Computed values

Crystal & Symmetry & Case & Functional & Remark & Calculated direct gap E$_g$,dir [eV] & measured \\
\hline
HgCuSBr & Pmma, #51 & +2% biaxial strain parallel to (100) & PBE & - & 0.564 & - \\
YScAl2O6 & P-3m1 & +1.2% biaxial strain in the (10-10) plane & LDA & - & 4.096 & - \\
indium monochloride & - & 2D form & PBE+SOC & - & 2.799 & - \\
Y2GeSnO7 & Cm & - & HSE03 & - & 4.786 & - \\
t-zirconium oxide & - & - & HSEsol & - & 5.759 & ZrO2 (tetragonal, P42/nmc): smallest direct gap = 5.87 eV (film, nanostructure, 5 nm layers in Al2O3 nanolaminate, Al2O3 absorption subtracted, optical transmission and reflection) \\
Na4SeSO8 & F222 & -3.6% uniaxial deformation along [100] & HSE06+D3(BJ) & - & 6.060 & - \\
hafnium(IV) selenide & P$\bar{3}$m1, #164 & under 2 GPa pressure & HSE06 & doubtful: the step to a band edge, which was taken from another method's bands, may not hold here & 1.930 & HfSe2 (1T, P-3m1) at ambient pressure: smallest direct gap = 2.02 eV (reflectivity) \\
rock-salt barium monotelluride & - & uniaxial strain ε = -1.5% along [111] & B3PW91 & - & 2.983 & - \\